{"formula": "ordered Ga₀.₂Al₀.₈Sb", "sg": "R3m", "xc": "MACE-MPA-0 (machine-learned potential)", "volume [Å³ per atom]": 29.9}
{"formula": "AgAu", "sg": "P4/mmm", "xc": "MACE-MPA-0 (machine-learned potential)", "shear modulus (Hill average) [GPa]": 26.34, "Young's modulus (Hill average) [GPa]": 72.81, "highest zone-centre vibration of the computed cell [cm⁻¹]": 141.0, "energy of mixing from Ag and Au in the Fm-3m structure [meV/atom]": -56.11, "Poisson's ratio (Hill average)": 0.382, "longitudinal speed of sound in a polycrystal [km/s]": 3.132}
{"formula": "In₃PAsSb", "sg": "Imm2", "case": "(100)-oriented surface, 8.9 Å thick film", "xc": "PBE+D3(BJ)", "remark": "doubtful: it includes the strain energy of another functional's geometry", "surface energy [J/m²]": 0.61}
{"formula": "Cd₃SeS₂", "sg": "Imm2", "case": "(100)-oriented surface, 6.3 Å thick film", "xc": "HSE06@PBE", "ionization potential [eV]": 6.41}
{"formula": "GaSb", "case": "v_Ga[0] center, periodic cell with 32 atoms", "xc": "DFT-PBE", "remark": "doubtful", "net spin moment of the cell [μB]": 0.036, "largest spin moment on one atom [μB]": 0.001}
{"formula": "Ga2Cu", "sg": "Fm-3m", "case": "(110) surface, 6.1 Å film", "xc": "DFT-PBEsol", "work function [eV]": 4.49}
{"formula": "WV", "sg": "Cmmm", "xc": "DFT-PBE", "remark": "doubtful: it includes the strain energy of another functional's geometry", "energy of formation [eV per atom]": -0.05}
{"formula": "Sc2HfZrCo4In2", "sg": "Amm2", "xc": "MACE-MPA-0 (machine-learned potential)", "shear modulus (Hill average) [GPa]": 39.71, "Young's modulus (Hill average) [GPa]": 105.4, "highest zone-centre vibration of the computed cell [cm⁻¹]": 207.0, "energy of mixing from ScZrCo2In and ScHfCo2In in the Cmmm structure [meV/atom]": 1.484}
{"formula": "Ta3Al5", "sg": "P4/mmm", "case": "In substituting for Al (next to 8 Al and 4 Ta), 1 in 20", "xc": "DFT-PBEsol", "lattice constant a [Å]": 3.956, "lattice constant c [Å]": 8.289, "mean distance from the doped site to its 12 nearest neighbours [Å]": 2.899, "change in volume per atom [%]": 1.139}
{"formula": "AuCu3-type Sn₃Y", "sg": "Pm-3m", "case": "(111)-oriented surface, 13.4 Å thick film", "xc": "DFT-r2SCAN", "work function [eV]": 3.97}
{"formula": "GaS", "sg": "R-3m", "case": "isolated sheet, 1 ML", "xc": "HSE06@PBE", "electron affinity [eV]": 3.46}
{"formula": "Zr₃GeO₈", "sg": "I-42m", "case": "v_O[0] center (4-fold site), periodic cell with 24 atoms", "xc": "DFT-PBEsol", "computed widest gap near the Fermi level [eV]": 2.761, "computed gap between filled and empty levels [eV]": 2.761}
{"formula": "MoCrCa₂O₈", "sg": "I-4m2", "xc": "DFT-r2SCAN", "remark": "doubtful", "density [g/cm³]": 3.425, "mean distance to the nearest neighbour [Å]": 1.823, "lattice constant a [Å]": 7.318, "lattice constant c [Å]": 6.447, "mean distance from Cr to its 4 nearest neighbours [Å]": 1.656, "mean distance from Mo to its 4 nearest neighbours [Å]": 1.767}
{"formula": "GeP", "sg": "C2/m", "xc": "HSE06@PBE", "computed smallest direct gap [eV]": 0.826, "experimental value": "band gap 0.9 eV"}
{"formula": "SrLiSbS₃", "sg": "P2₁/c", "case": "(010)-oriented surface, 12.4 Å thick film", "xc": "HSE06@PBE", "computed band gap [eV]": 1.98}
{"formula": "SiC", "sg": "Imm2", "case": "v_Si[0] center, (110)-oriented, in-plane biaxial strain of -3%, supercell size 32 atoms", "xc": "DFT-PBEsol", "mean outward shift of the defect site's first shell of neighbours [Å]": 0.093, "largest shift of a host atom [Å]": 0.136}
{"formula": "WMoS4", "case": "Bi substituting for Mo in a sheet, 16.7% Bi", "xc": "DFT-PBEsol", "height between the outermost atoms [Å]": 3.163, "mean distance from the doped site to its 6 nearest neighbours [Å]": 2.676, "change in area per atom [%]": 5.032}
{"formula": "In2Al3As4Sb", "sg": "R3m", "case": "(11-20) surface, 6.3 Å film", "xc": "DFT (LDA)", "computed band gap [eV]": 0.34}
{"formula": "AlYN₂", "sg": "P3m1", "xc": "DFT-PBEsol", "volume [Å³ per atom]": 14.0}
{"formula": "HfSiC₂", "sg": "P3m1", "case": "v_Hf[0] center (site 1 of 3), periodic cell with 36 atoms", "xc": "DFT-PBEsol", "remark": "doubtful: the moment doesn't fit the electron count, so bands are partly filled on this k-mesh", "net spin moment of the cell [μB]": 1.738, "largest spin moment on one atom [μB]": 0.356}
{"formula": "NbZr₂CN₂", "sg": "Imm2", "xc": "DFT-PBEsol", "computed band gap [eV]": 0.00}
{"formula": "ordered W₀.₅Mo₀.₅Si₂", "sg": "P2₁/m", "case": "v_Si[0] center (next to 3 Mo, 5 Si and 2 W), vs. pure elements, 24 atoms/cell", "xc": "rSCAN", "remark": "doubtful: it includes the strain energy of another functional's geometry", "defect formation energy [eV]": 2.97}
{"formula": "TaPtAl2", "sg": "Pmc21", "case": "(010) surface, 5.7 Å film", "xc": "DFT-r2SCAN", "remark": "doubtful: it includes the strain energy of another functional's geometry", "surface energy [J/m²]": 2.34}
{"formula": "SnGeO4", "sg": "Pmn21", "xc": "PBE+D3", "computed widest gap near the Fermi level [eV]": 0.882, "computed gap between filled and empty levels [eV]": 0.882}